Sc3AlN4 (space group R-3m)
functional: PET-OMat-S (machine-learned potential)
bulk modulus K: 202 GPa

MgO2Zn (space group P4/mmm, no. 123), biaxially strained by -3% in the (001) plane
functional: GGA-PBEsol
E_strain: 18.33 meV per atom
average in-plane stress (tensile positive): -10.84 GPa

O3SiZn (space group Ibam, no. 72)
functional: GGA-PBEsol
cell volume per atom: 14.0 A^3/atom
experiment: O3SiZn (C2/c): volume 11.05 Å³/atom (diffraction)

Al2TaNbO8 (space group P2)
functional: PET-OMAD-S (machine-learned potential)
cell volume per atom: 10.0 A^3/atom